compound, space group, theory, theoretical bandgap [eV], measured
Li5SbO5, "C2/m, #12", HSE06, 4.92, -
X2 phase YSO, -, HSE06, 6.51, optical gap = 6.69 eV (8 K)